DFT results

compound; space group; case; measured; theory; remark; result
inverse spinel CoFe2O4; No. 74; -; -; RPBE; -; "unit cell dimension a 6.002 Å; unit-cell parameter b 5.902 Å; c lattice constant 8.494 Å"
BaPd(IO3)4; P1; -; band gap 1.97 eV (UV-vis diffuse reflectance); HSE06; -; calculated energy band gap 3.94 eV
Cd3As2; No. 142; -; formation enthalpy -56.01 kJ/mol, or -0.1161 eV/atom (emf of a molten-salt cell); rev-vdW-DF2; -; heat of formation -0.06 eV/atom
BGO (Bi4Ge3O12); -; -; -; optB88-vdW; -; heat of formation -1.63 eV/atom
cubic Ag2WO4; -; -; -; revPBE+D3; D3 may have made this false; V/N 14.9 Å³/atom
pyrite-type NiS2; No. 205; -; formation enthalpy -131.38 kJ/mol, or -0.45389 eV/atom (298 K); BLYP; -; heat of formation -0.17 eV/atom
CsMnBr3; No. 194; -; -; revPBE; in its own antiferromagnetic order; magnetization M 0.00 Bohr magnetons per atom
L12 CrPt3; No. 221; -; a = 3.873 Å (diffraction); optB88-vdW; -; unit cell dimension a 3.919 Å
rutile ZnF2; No. 136; -; shear modulus 39.4 GPa, Poisson's ratio 0.341 (rutile, 298 K, Hill average of single-crystal constants, ultrasonic pulse), C11 125.5 GPa, C12 91.8 GPa, C13 83 GPa; BLYP; -; "aggregate shear modulus 33.0 GPa; polycrystalline Young's modulus E 88.3 GPa; isotropic Poisson's ratio 0.337; c11 106 GPa; c12 72.5 GPa; c13 76.9 GPa"
B2 ZrCo; Pm-3m; -; -; PBEsol; -; magnetization M 0.12 Bohr magnetons per atom
rock-salt CsF; No. 225; -; formation enthalpy -531 kJ/mol, or -2.75 eV/atom (298 K); revTPSS; -; heat of formation -2.61 eV/atom
YMnO3; P63cm; -; -; r2SCAN+U; -; heat of formation -3.05 eV/atom
CdCl2-type NiI2; -; -; static permittivity 6.2 (along c, infrared reflectivity); r2SCAN+D3, with HSE06's ε∞; -; static k value 7.0
wulfenite (PbMoO4); No. 88; -; volume 14.90 Å³/atom (diffraction); BLYP; -; V/N 16.2 Å³/atom
KCu3S2; No. 12; -; a = 14.773, b = 3.946, c = 8.182 Å (single crystal, X-ray diffraction, on the paper's own axes); PBE0; -; "unit cell dimension a 14.772 Å; unit-cell parameter b 3.934 Å; c lattice constant 8.266 Å; beta 113.73 degrees"
Fe2Ge3; P-4c2; -; -; revTPSS; -; magnetization M 0.00 Bohr magnetons per atom
matlockite-type PbBrF; -; -; -; HSE06; -; heat of formation -1.72 eV/atom
beta-FeB; Pnma; -; a = 5.51, b = 2.95, c = 4.06 Å (powder, room-temperature XRD, on the paper's own axes); MS2; -; "unit cell dimension a 5.413 Å; unit-cell parameter b 2.943 Å; c lattice constant 3.978 Å"
TbPO4; I41/amd; -; -; PBE+D3; -; ω_max(Γ) with LO-TO splitting 1149 cm⁻¹
Ti2InC MAX phase; -; -; -; LDA; -; heat of formation -0.77 eV/atom
YAG (Y3Al5O12); Ia-3d; -; bulk modulus 185 GPa (garnet, single crystal); PBE; -; K_0 168 GPa
olivine-type LiNiPO4; -; -; -; RPBE; -; ω_max(Γ) with LO-TO splitting 1090 cm⁻¹
CsCl-type CsAu; -; -; a = 4.263 Å (CsCl type); vdW-DF2; -; unit cell dimension a 4.452 Å
Ru2VGe; Fm-3m; -; -; PBE0; -; calculated E_g^dir 1.50 eV
cubic SrCl2; -; -; bulk modulus 34.3 GPa; HSE06; -; K_0 36 GPa
CdSb; No. 61; -; volume 28.46 Å³/atom (diffraction); PET-MAD (a learned potential that was trained on r2SCAN), at its own relaxed structure and not DFT's; -; V/N 29.3 Å³/atom
spinel CuRh2S4; Fd-3m; -; -; B3LYP; -; magnetization M 0.00 Bohr magnetons per atom
Rb2CuVS4; No. 70; on the r2SCAN+rVV10 structure; -; r2SCAN+DMFT at 600 K with a fixed double counting, paramagnetic; -; calculated energy band gap 1.40 eV
Sr2AlNbO6; No. 225; -; -; HSE06+D3; -; calculated energy band gap 4.66 eV
rhombohedral Bi2Te3; -; -; highest zone-centre phonon 132.1 cm⁻¹ (Raman); PBEsol, harmonic, on the crystal relaxed again in that; without LO-TO splitting; highest-frequency Γ mode without LO–TO splitting 139 cm⁻¹
K2WO4; No. 12; -; a = 12.39, b = 6.105, c = 7.56 Å (crystal structure determination, on the paper's own axes); HSEsol; -; "unit cell dimension a 12.289 Å; unit-cell parameter b 6.087 Å; c lattice constant 7.493 Å; beta 116.05 degrees"
orthorhombic Ca2Ge; -; on the r2SCAN structure; -; G0W0@r2SCAN; -; calculated energy band gap 0.95 eV